Simulation summary

ZnSe, (10-10) film, about 10 Å thick, with O for the outermost Se; hybrid DFT (HSE06); electron affinity 3.86 eV
indium(III) oxide, (0001) surface slab, about 10 Å thick, with Y for the outermost In; revTPSS; electron affinity 1.73 eV
WSSe [P-3m1], sheet, 1 layer; r²SCAN+rVV10 (remark: doubtful); electron affinity 3.33 eV
Al4PAs2Sb [P3m1], (11-20) slab, 4.1 Å film; DFT (r2SCAN); electron affinity 3.66 eV
1T-tin(IV) selenide [P-3m1], 2D sheet, 4 layers; PBE+D3; electron affinity 5.31 eV; vs experiment: SnSe2 (P-3m1): electron affinity 5.18 eV (n-type)
InGaSe2 [P3m1], 2D sheet, 1 layer; r²SCAN+D3(BJ) (remark: doubtful); electron affinity 4.28 eV
BiSeI [Pnma], (010) surface, 8.4 Å film; DFT (PBE); electron affinity 3.82 eV; vs experiment: BiSeI (Pnma): electron affinity 4.1 eV (film, UPS ionisation energy minus the measured optical gap)
W2MoTe2S2Se2, 2D sheet; revTPSS; electron affinity 3.56 eV
SnSSe, neutral point defect V(Sn) (next to 4 S and 2 Se) in a sheet, 27-atom cell; DFT (PBE) (remark: doubtful); electron affinity 4.85 eV
boron nitride [P-6m2], 2D sheet, 1 layer; r²SCAN+rVV10; electron affinity 0.86 eV; vs experiment: BN (cubic, F-43m): electron affinity -0.3 eV
Ga2SbBi [I-42d], (1 1 0) slab, 6.7 Å film; DFT (PBE); electron affinity 4.17 eV
K3SbS4 [I-43m], (001) surface, 19.2 Å film; PW91; electron affinity 3.38 eV
Y3C2I [P-3m1], (11-20) slab, 7.5 Å film; DFT (r2SCAN); electron affinity 2.15 eV
2H-WS2 [P63/mmc], sheet, 2 layers; BLYP; electron affinity 3.67 eV; vs experiment: WS2 (R3m): electron affinity 3.62 eV (film, 1 layer, inverse photoemission with UPS)
zinc silicon nitride [R3m], (11-20) slab, 9.2 Å film; HSE06@PBE; electron affinity 3.95 eV
Ta2O5 [Cmmm], (010) surface, 19.5 Å film; DFT (PBE); electron affinity 4.54 eV; vs experiment: Ta2O5 (phase not stated): electron affinity 3.2 eV
PdSeS [Pca21], (0 1 0) slab, 5.7 Å film; DFT (PBEsol); electron affinity 4.46 eV
ZrSnS4 [P2/m], sheet, 2 layers; PBE+D3(BJ); electron affinity 6.33 eV
β-Sn3N4 [P63/m], (0001) surface, 3.5 Å film; DFT (PBE); electron affinity 4.89 eV
Ga2SeS [Cm], sheet, 4 layers; PBE+D3 (remark: doubtful); electron affinity 3.78 eV
MgCdSe2 [P3m1], (11-20) slab, 8.6 Å film; DFT (PBEsol); electron affinity 4.03 eV
Hg2SeTe [Pmc21], (110) surface, 7.8 Å film; r²SCAN+rVV10; electron affinity 4.42 eV
In2SeS [Pm], sheet, 2 layers; PBE+D3; electron affinity 4.71 eV
SnGeO4 [Cmmm], (100) surface, 12.9 Å film; DFT (PBE); electron affinity 7.17 eV
MoAsF [R3m], 2D sheet, 3 layers; PBE+D3(BJ) (remark: doubtful); electron affinity 5.61 eV
In3Ga3Se4Te2, 2D sheet; DFT (r2SCAN) (remark: doubtful); electron affinity 3.97 eV
In2GaP2As [Imm2], (0 1 0) slab, 8.2 Å film; DFT (PBEsol); electron affinity 4.05 eV
MgCd2SeTe2 [Cm], (0 1 0) slab, 6.7 Å film; DFT (r2SCAN); electron affinity 3.54 eV
indium monosulfide [P63/mmc], 2D sheet, 3 layers; hybrid DFT (HSE06); electron affinity 4.32 eV
SnSb2Te4, Bi substituting for Sb in a sheet, 1 in 8; rSCAN; electron affinity 4.28 eV
indium(III) phosphide, (110) surface slab, about 13 Å thick, with Sb for the outermost P; DFT (PBE); electron affinity 3.90 eV
Si2CO2 [I-4m2], 2D sheet, 1 layer; DFT (LDA); electron affinity 4.87 eV